First-principles data

At the SCAN level, Ni3Pd [I4/mmm] (on the lattice of Pt3Pd) shows a magnetization M of 0.77 μB per atom. In experiments on unstrained Ni0.75Pd0.25 (alloy, Fm-3m), the saturation moment per atom is 0.59 μB. According to B3LYP+SOC, BaN₆ [Fddd, no. 70] has a bulk modulus of 30 GPa. As measured, BaN6 (P21/m) has a bulk modulus of 42 GPa. At the SevenNet-l3i5 (machine-learned potential) level, SnAlCuS₄ [I4̄, no. 82] shows an atomic volume of 22.5 Å3/atom. According to v2-sregTM, Pd₅Hf [Cmmm, no. 65] has a mean density of states in a window of roughly ±0.2 eV centred on EF of 0.397 states/eV per atom. At the r2SCAN+D3(BJ) level, PtHfS₄ [P3̄m1, no. 164] (remark: doubtful) shows a c-axis phonon thermal conductivity κph at T = 300 K of 1.780 W m-1 K-1. At the PBEsol level, ScMn5 [F-43m] (remark: not the ground state) shows a mean density of states in a window of roughly ±0.2 eV centred on EF of 1.479 states/eV per atom, an electron spin polarization in an energy window around EF of 0.12 %, a GH of 50.80 GPa, a polycrystalline Young's modulus (Hill) of 140.0 GPa, a single-crystal elastic constant C11 of 243.4 GPa and a single-crystal elastic constant C12 of 165.9 GPa. According to r2SCAN, InSc₂Mg [Fm3̄m, no. 225] has an atomic volume of 22.3 Å3/atom. At the rVV10 level, SiSeSF₅ [Cm, no. 8] shows a mean density of states in a window of roughly ±0.4 eV centred on EF of 0.156 states/eV per atom, a GH of 17.42 GPa, a polycrystalline Young's modulus (Hill) of 45.10 GPa, a maximum phonon frequency at Γ (simulation cell) of 777.1 cm⁻¹ and a polycrystalline Poisson's ratio ν (Hill average) of 0.294.